Computed values

## Ge2ZrHfO6 (space group P4/mmm)
HSEsol results
calculated minimum direct energy gap: 2.455 eV

## LaYAl2O6 (space group R32, #155), +0.8% biaxial strain in the (0001) plane
PBEsol results
calculated minimum direct energy gap: 4.569 eV

## Ga4TeSe3 (space group P3m1, #156), +1% uniaxial strain along [0001], other dimensions held
HSE06@PBE results
calculated minimum direct energy gap: 1.162 eV

## In6MoO12 (space group R-3, #148)
PBEsol results
calculated minimum direct energy gap: 2.194 eV

## MgCdTe2 (space group P3m1, #156), +1.5% biaxial strain in the (0001) plane, other dimensions held
r²SCAN results
calculated minimum direct energy gap: 1.806 eV

## Al2PAs (space group P-4m2), on the lattice of Ga2PAs
HSE06@PBE results
calculated minimum direct energy gap: 2.087 eV

## SnGe4Te5 (space group Cm, #8)
PBEsol results
calculated minimum direct energy gap: 0.296 eV

## Hf3SnO8 (space group P2/m, #10)
LAK results
calculated minimum direct energy gap: 4.133 eV

## InSbO4 (space group P3121)
PBEsol results
calculated minimum direct energy gap: 1.743 eV

## BaSrTi2O6 (space group Imm2, #44), +1.5% biaxial strain in the (001) plane
WC results
calculated minimum direct energy gap: 2.032 eV
measured: BaSrTi2O6 (alloy, Pm-3m): smallest direct gap 3.96 eV (film, optical transmittance)

## InAlN2 (space group P3m1, #156), +0.75% biaxial strain in the (0001) plane
LDA results
calculated minimum direct energy gap: 1.097 eV
measured: Al0.5In0.5N (alloy, wurtzite, P63mc): optical gap 2.56 eV (film, sputtered on sapphire, degenerate n-type 10^20-10^21 cm-3, Burstein-Moss shifted)

## K2NaAs (space group P63/mmc, #194)
HSE06@PBE results
calculated minimum direct energy gap: 0.818 eV

## ZrTiO4 (space group I-4m2, #119)
PBE0 results
calculated minimum direct energy gap: 4.738 eV
measured: ZrTiO4 (alloy, Pbcn): band gap 3.65 eV (diffuse reflectance at room temperature)

## Sc2Al3BN6 (space group P3m1, #156)
r²SCAN results
calculated minimum direct energy gap: 2.610 eV

## monoclinic ZrO2
HSE06@PBE results
calculated minimum direct energy gap: 5.589 eV
measured: smallest direct gap 5.3 eV (monoclinic, electron energy loss spectroscopy)

## In4TeSe2S (space group Cm, #8)
r2SCAN+rVV10 results
calculated minimum direct energy gap: 0.679 eV

## GeSi2 (space group I-4m2, #119)
HSE06@PBE results
calculated minimum direct energy gap: 1.130 eV

## ScInN2 (space group Pmn21, #31)
GW (G₀W₀@PBE) results
calculated minimum direct energy gap: 2.344 eV

## AgI (space group Fm-3m), +1.6% biaxial strain in the (001) plane
HSE06@PBE results
calculated minimum direct energy gap: 3.465 eV
measured: unstrained AgI (wurtzite, P63mc): band gap 2.8 eV (300 K)

## HgZn2Sn3P6 (space group P-4m2)
LAK results
calculated minimum direct energy gap: 0.682 eV

## Pb2SiGeN4 (space group P3m1), -1% biaxial strain in the (0001) plane
PBE+D3(BJ) results
calculated minimum direct energy gap: 1.480 eV

## LiLu4AlS8 (space group F-43m, #216)
HSE06@PBE results
calculated minimum direct energy gap: 2.210 eV

## CdHgZn2S4 (space group Cm, #8), -1.2% biaxial strain in the (010) plane
PBE0@PBE results
calculated minimum direct energy gap: 2.591 eV

## wurtzite AlAs (space group P63mc, #186), -1% biaxial strain in the (10-10) plane
PBE0 results
calculated minimum direct energy gap: 3.070 eV
measured: unstrained AlAs (F-43m): smallest direct gap 3.01 eV (300 K)

## CdSiO3 (space group R-3, #148), at 2 GPa
HSE06 results
calculated minimum direct energy gap: 4.137 eV
measured: CdSiO3 (P21/c) at ambient pressure: band gap 5.1 eV (powder, 10 K, synchrotron UV-VUV luminescence excitation edge)

## Pb2HfZrO6 (space group P4/mmm, #123)
HSE06@PBE results
calculated minimum direct energy gap: 3.518 eV

## ScSbSe2Te (space group P2/m, #10)
HSE06 results
calculated minimum direct energy gap: 1.486 eV

## BiSc2AlO6 (space group R3, #146), on the lattice of BiFe2AlO6
revTPSS results
calculated minimum direct energy gap: 2.442 eV

## CoAs2 (space group P21/c), +4.5% shear strain between [010] and [001]
r2SCANh results
remark: doubtful: the step to a band edge, which was taken from another method's bands, may not hold here
calculated minimum direct energy gap: 0.770 eV
measured: unstrained CoAs2 (P21/c): band gap 0.35 eV (thermal gap, approximate)

## Sr2Ti2O3Se3 (space group Cmmm, #65), at 6 GPa
HSE06 results
remark: doubtful: the step to a band edge, which was taken from another method's bands, may not hold here
calculated minimum direct energy gap: 0.916 eV

## InGaAl2Sb4 (space group Cm)
LDA results
calculated minimum direct energy gap: 0.287 eV

## Mg2ZrTiO6 (space group P4/mmm, #123)
PBE results
calculated minimum direct energy gap: 1.050 eV